{"formula": "Cu7Pd2", "sg": "P-31m", "xc": "EAM (force field)", "remark": "without LO-TO splitting", "highest optical phonon frequency at Γ [cm^-1]": 225}
{"formula": "ordered Mg₀.₆Zn₀.₄S₀.₄Te₀.₆", "sg": "Imm2, no. 44", "xc": "PET-MAD-S 1.6 (machine-learned potential)", "remark": "without LO-TO splitting", "highest optical phonon frequency at Γ [cm^-1]": 345}
{"formula": "Ta-Pd compound TaPd", "sg": "Pm3̄m, no. 221", "xc": "HISS", "remark": "without LO-TO splitting", "highest optical phonon frequency at Γ [cm^-1]": 96}
{"formula": "LaRuSi₂ (lanthanum ruthenium silicide)", "sg": "Cmcm, no. 63", "xc": "SevenNet-l3i5 (machine-learned potential)", "remark": "without LO-TO splitting", "highest optical phonon frequency at Γ [cm^-1]": 383}
{"formula": "La-In-Sn compound La₆InSn₂", "sg": "P6̄2m, no. 189", "xc": "PET-OMat-S (machine-learned potential)", "remark": "without LO-TO splitting", "highest optical phonon frequency at Γ [cm^-1]": 135}
{"formula": "TaNb₂VN₄ (tantalum niobium vanadium nitride)", "sg": "Pmm2, no. 25", "case": "(001) in-plane biaxial strain of +3%", "xc": "PET-OMAD-S+D3(BJ) (machine-learned potential)", "remark": "without LO-TO splitting", "highest optical phonon frequency at Γ [cm^-1]": 619}
{"formula": "HgWO4", "sg": "Cmcm", "xc": "GGA-PBEsol", "remark": "without LO-TO splitting", "highest optical phonon frequency at Γ [cm^-1]": 899, "measured": "HgWO4 (C2/c): highest zone-centre phonon 924 cm⁻¹ (powder, Raman scattering at ambient pressure)"}
{"formula": "ordered Cs₀.₇₅Na₀.₂₅O₂", "sg": "C2/m, no. 12", "xc": "GGA-PBEsol", "remark": "without LO-TO splitting", "highest optical phonon frequency at Γ [cm^-1]": 1208}
{"formula": "ordered Sr₀.₅Ca₀.₅Cu₂O₃", "sg": "P2₁/m, no. 11", "xc": "GGA-PBEsol", "remark": "without LO-TO splitting", "highest optical phonon frequency at Γ [cm^-1]": 701}
{"formula": "Ta-W-Mo compound Ta₃W₂Mo", "sg": "Cmmm, no. 65", "xc": "PET-MAD-S 1.6 (machine-learned potential)", "remark": "without LO-TO splitting", "highest optical phonon frequency at Γ [cm^-1]": 206}
{"formula": "Eu₂CdAsSb", "sg": "Cmc2₁, no. 36", "xc": "PET-OMat-S (machine-learned potential)", "remark": "without LO-TO splitting", "highest optical phonon frequency at Γ [cm^-1]": 162}
{"formula": "chalcopyrite AuInTe₂", "xc": "GGA-PBEsol", "remark": "without LO-TO splitting", "highest optical phonon frequency at Γ [cm^-1]": 165}
{"formula": "LiHfCoGe (lithium hafnium cobalt germanide)", "sg": "F4̄3m, no. 216", "xc": "WC", "remark": "without LO-TO splitting", "highest optical phonon frequency at Γ [cm^-1]": 461}
{"formula": "Mn₅C₃ (manganese carbide)", "sg": "I4/mcm, no. 140", "xc": "MACE-MPA-0 (machine-learned potential)", "remark": "doubtful: it relaxed to a cell whose proportions differ from the given one's by over 8%; without LO-TO splitting", "highest optical phonon frequency at Γ [cm^-1]": 523}
{"formula": "CaNiCl6", "sg": "R-3", "xc": "PET-OMAD-S (machine-learned potential)", "remark": "without LO-TO splitting", "highest optical phonon frequency at Γ [cm^-1]": 343}
{"formula": "PbMg5S4Se2", "sg": "P3m1", "xc": "PET-OMat-S (machine-learned potential)", "remark": "without LO-TO splitting", "highest optical phonon frequency at Γ [cm^-1]": 362}
{"formula": "ordered In₀.₂₅Al₀.₇₅N", "sg": "Pm, no. 6", "case": "(001) in-plane biaxial strain of +3%", "xc": "GGA-PBEsol", "remark": "without LO-TO splitting", "highest optical phonon frequency at Γ [cm^-1]": 731}
{"formula": "Cr₄Zn₂CAs", "sg": "P3̄m1, no. 164", "xc": "PET-OMat-S (machine-learned potential)", "remark": "without LO-TO splitting", "highest optical phonon frequency at Γ [cm^-1]": 684}
{"formula": "Na₂ThSb₂ (sodium thorium antimonide)", "sg": "P3̄m1, no. 164", "xc": "HSEsol", "remark": "without LO-TO splitting", "highest optical phonon frequency at Γ [cm^-1]": 177}
{"formula": "C₂Cl₁₆Si₆", "sg": "P1̄, no. 2", "case": "at 4.5 gigapascals", "xc": "PET-MAD-S 1.6+D3(BJ) (machine-learned potential)", "remark": "without LO-TO splitting", "highest optical phonon frequency at Γ [cm^-1]": 912}
{"formula": "BaZrN₂ (barium zirconium nitride)", "sg": "R3̄m, no. 166", "xc": "PET-OMAD-S (machine-learned potential)", "remark": "without LO-TO splitting", "highest optical phonon frequency at Γ [cm^-1]": 559}
{"formula": "Sn₂GeS₃", "sg": "C2/c, no. 15", "xc": "SevenNet-0 (machine-learned potential)", "remark": "without LO-TO splitting", "highest optical phonon frequency at Γ [cm^-1]": 252}
{"formula": "Ru₆Al₅P (ruthenium aluminum phosphide)", "sg": "Immm, no. 71", "xc": "PET-OMat-S (machine-learned potential)", "remark": "without LO-TO splitting", "highest optical phonon frequency at Γ [cm^-1]": 363}
{"formula": "Nb-Mo-Co compound NbMoCo₆", "sg": "P4/mmm, no. 123", "xc": "GGA-PBEsol", "remark": "without LO-TO splitting", "highest optical phonon frequency at Γ [cm^-1]": 251}